Computed values

Formula  Symmetry  System  Functional  Remark  Result  experiment
V3Sb2Se3  P-62m  -1.2% uniaxial strain along [0001]  PBEsol  -  near-Fermi-level density of states (DOS, window half-width ≈ 0.2 eV) 0.751 states/eV per atom; spin polarization near the Fermi level 50.81 %; largest single-site spin moment (m$_{max}$) 1.243 μ_B; elastic strain energy 0.517 meV atom⁻¹; axial stress under uniaxial loading (tensile positive) -0.859 GPa  -
GaAlNSb  Pmm2  -  PBEsol  -  near-Fermi-level density of states (DOS, window half-width ≈ 0.2 eV) 0.308 states/eV per atom; average v$_F$ 7.338 10⁵ m/s  -
TaW$_2$S$_5$Se  -  two-dimensional crystal  WC  -  near-Fermi-level density of states (DOS, window half-width ≈ 0.2 eV) 0.325 states/eV per atom  -
FeMn$_2$CSn  P4/mmm  under 2 GPa  r²SCAN  -  near-Fermi-level density of states (DOS, window half-width ≈ 0.2 eV) 0.600 states/eV per atom; spin polarization near the Fermi level -9.67 %; largest single-site spin moment (m$_{max}$) 3.446 μ_B  -
Co$_2$IrAl  C2/m  in the unit cell of Co$_2$NiAl  PBE  -  near-Fermi-level density of states (DOS, window half-width ≈ 0.2 eV) 0.925 states/eV per atom; average v$_F$ 2.818 10⁵ m/s  -
TiCo2Al  P4/mmm  -4.5% uniaxial strain along [001]  LDA  -  near-Fermi-level density of states (DOS, window half-width ≈ 0.2 eV) 0.830 states/eV per atom; average v$_F$ 2.735 10⁵ m/s; largest single-site spin moment (m$_{max}$) 0.001 μ_B; elastic strain energy 16.35 meV atom⁻¹; axial stress under uniaxial loading (tensile positive) -10.47 GPa  unstrained TiCo2Al (Fm-3m): ordered moment = 0.35 μB (for Co)
InBN$_2$  P-6m2  in the unit cell of GaBN$_2$  r2SCAN+rVV10  -  near-Fermi-level density of states (DOS, window half-width ≈ 0.2 eV) 0.302 states/eV per atom; average v$_F$ 2.987 10⁵ m/s  -
CeZn$_5$  P6/mmm  -  LDA  doubtful  near-Fermi-level density of states (DOS, window half-width ≈ 0.2 eV) 1.195 states/eV per atom; spin polarization near the Fermi level 53.02 %  -
CSi$_9$  I-4m2  -  LDA  doubtful  near-Fermi-level density of states (DOS, window half-width ≈ 0.2 eV) 0.038 states/eV per atom  -
Sn$_4$C$_3$Ge  R3m  -  rVV10  -  near-Fermi-level density of states (DOS, window half-width ≈ 0.2 eV) 0.235 states/eV per atom  -
Pt2CdZn  P4/mmm  -  PW91  -  near-Fermi-level density of states (DOS, window half-width ≈ 0.2 eV) 0.223 states/eV per atom; average v$_F$ 10.72 10⁵ m/s  -
RhPtGa$_2$  P4/mmm  -  MS2  -  near-Fermi-level density of states (DOS, window half-width ≈ 0.2 eV) 0.438 states/eV per atom; average v$_F$ 5.432 10⁵ m/s  -
WPBr  P-6m2  -  optB88-vdW  -  near-Fermi-level density of states (DOS, window half-width ≈ 0.2 eV) 0.904 states/eV per atom  -
Nb$_4$BPTe$_2$  P-3m1  -  PBEsol  -  near-Fermi-level density of states (DOS, window half-width ≈ 0.2 eV) 0.575 states/eV per atom  -
KNbNCl  P-6m2  -  PBE  doubtful: the k-mesh, or the interpolation on it, may be too coarse  near-Fermi-level density of states (DOS, window half-width ≈ 0.2 eV) 0.540 states/eV per atom  -
PdPtAsI  P3m1  -  PBEsol  -  near-Fermi-level density of states (DOS, window half-width ≈ 0.2 eV) 0.508 states/eV per atom; average v$_F$ 4.078 10⁵ m/s  -
LuH$_2$  Fm-3m  in the unit cell of LaH$_2$  PBEsol  -  near-Fermi-level density of states (DOS, window half-width ≈ 0.2 eV) 0.252 states/eV per atom; average v$_F$ 6.167 10⁵ m/s; modulus of rigidity (Hill average) 27.93 GPa; E$_{VRH}$ 52.25 GPa; elastic constant C$_{11}$ 55.26 GPa; elastic constant C$_{12}$ -4.50 GPa  -
HfCu  R-3m  -  PBE  -  near-Fermi-level density of states (DOS, window half-width ≈ 0.2 eV) 1.113 states/eV per atom; average v$_F$ 3.298 10⁵ m/s  -
TiMoCN  P3m1  -1% uniaxial deformation along [0001]  PBE  -  near-Fermi-level density of states (DOS, window half-width ≈ 0.2 eV) 0.871 states/eV per atom; average v$_F$ 2.618 10⁵ m/s; elastic strain energy 1.303 meV atom⁻¹; axial stress under uniaxial loading (tensile positive) -3.912 GPa  -
W2N  I41/amd  on the lattice of Ti2N  LDA (VWN)  -  near-Fermi-level density of states (DOS, window half-width ≈ 0.2 eV) 0.685 states/eV per atom  -
MoNi  P-6m2  -  LDA (VWN)  -  near-Fermi-level density of states (DOS, window half-width ≈ 0.2 eV) 0.963 states/eV per atom; average v$_F$ 4.454 10⁵ m/s  -
CuBi  P6$_3$/mmc  +1.2% uniaxial deformation along [1-100]  PBE  -  near-Fermi-level density of states (DOS, window half-width ≈ 0.2 eV) 0.420 states/eV per atom; average v$_F$ 8.518 10⁵ m/s; elastic strain energy 0.522 meV atom⁻¹; axial stress under uniaxial loading (tensile positive) 0.685 GPa  -
HfZrSe$_4$  R-3m  -  r²SCAN  -  near-Fermi-level density of states (DOS, window half-width ≈ 0.2 eV) 0.216 states/eV per atom  -
Mn$_2$NiCuSb$_2$  R3m  -  PBE  -  near-Fermi-level density of states (DOS, window half-width ≈ 0.2 eV) 0.344 states/eV per atom; spin polarization near the Fermi level 4.83 %; largest single-site spin moment (m$_{max}$) 3.983 μ_B  -